Simulation summary

With DFT (r2SCAN), we obtain for neutral antisite Si on the Ge sublattice (Si_{Ge}) in ordered IrSi0.25Ge0.75 in R3, rhombohedral (32-atom simulation cell) a D(E) averaged from about 0.4 eV below to about 0.4 eV above EF of 0.172 states/eV per atom.
With HSE06+D3(BJ), we obtain for Al2In2GaP3As2 in Pm (remark: doubtful: it includes the strain energy of another functional's geometry) a mixing energy relative to In4GaP3As2 and Al4GaP3As2 in the R3m structure of 1.134 meV atom⁻¹.
With HSE06@PBE, we obtain for a (001) slab of ordered Ge0.5Si0.5O2 in P2_1, monoclinic (7.1 Å thick layer) a theoretical energy gap of 4.59 eV.
With DFT-PBEsol, we obtain for K4Mg4SbAs3 in I4mm, tetragonal an electron band mass of 0.14 m_0.
Calculations on ordered Ta0.25Nb0.75Ru in Cmmm, orthorhombic with DFT-PBE yield a mean atomic volume of 15.9 Å³ per atom.
With vdW-DF-cx, we obtain for substitutional In on the W site (In_{W}) in a sheet of WSeTe (1 in every 12 substituted) a maximum local spin moment of 0.109 Bohr magnetons.
Calculations on a neutral N interstitial in InGaAl2N4 in P-42m (64-atom cell) with DFT (r2SCAN) yield a largest host-atom relaxation distance of 0.758 Å.
With PBE+D3(BJ), we obtain for substitutional Ge on the Al site (Ge_{Al}) (site 4 of 4) in Al4TeSe2S in P3m1, trigonal (biaxially strained by +0.75% in the ordered crystal's own (0001) plane, 1 out of 16) a cell parameter a of 3.799 Å, a c of 16.18 Å, an avg. dopant–NN distance (4 neighbors) of 2.548 Å and a relative variation of the volume per atom of -0.289 %.
Calculations on BPS4 (boron thiophosphate) in I-4, tetragonal with DFT (r2SCAN) yield a mean atomic volume of 19.1 Å³ per atom. When BPS4 (I222) is measured, the volume is 22.15 Å³/atom (diffraction).
Calculations on a (11-20) slab of PtCu2 in P-3m1, trigonal (6.7 Å thick layer) with DFT-PBEsol yield a D(E) averaged from about 0.2 eV below to about 0.2 eV above EF of 0.613 states/eV per atom.
Calculations on Ga substituting for Si (site 1 of 3) in SnSiGe2 in Pm (1 in 6) with DFT-PBE (remark: doubtful) yield a ΔE_sub of -0.11 eV.
With DFT (r2SCAN), we obtain for a neutral Sc vacancy defect (Vac_{Sc}) in CdSc2O4 in Fd-3m, cubic (28-site supercell, all Δμ = 0 relative to the elemental phases) a defect formation energy of 14.18 eV.
Calculations on Sc2PBrCl2 in P4/mmm with PET-MAD-S 1.6 (machine-learned potential) yield an incompressibility of 66 GPa.
With HSE06@PBE, we obtain for a (0001) slab of hexagonal trirubidium antimonide in P6_3/mmc, hexagonal (11.1 Å thick layer) a theoretical Eg^dir of 0.945 eV. When Rb3Sb (cubic, Li3Bi type, Fm-3m) is measured, the band gap is 1.0 eV (p-type).
With DFT-PBE, we obtain for a neutral O vacancy defect (Vac_{O}) (site 3 of 3) in KNiP3O9 in R3, rhombohedral (28-atom simulation cell) a mean radial displacement of the defect's first coordination shell (positive outward) of -0.181 Å and a largest host-atom relaxation distance of 0.188 Å.
With SevenNet-l3i5 (machine-learned potential), we obtain for a neutral C vacancy defect (Vac_{C}) in GeSi4C in Imm2, orthorhombic (30-site supercell, all Δμ = 0 relative to the elemental phases) (remark: doubtful: it relaxed to a cell whose proportions differ from the given one's by over 8%) a defect formation energy of 0.11 eV.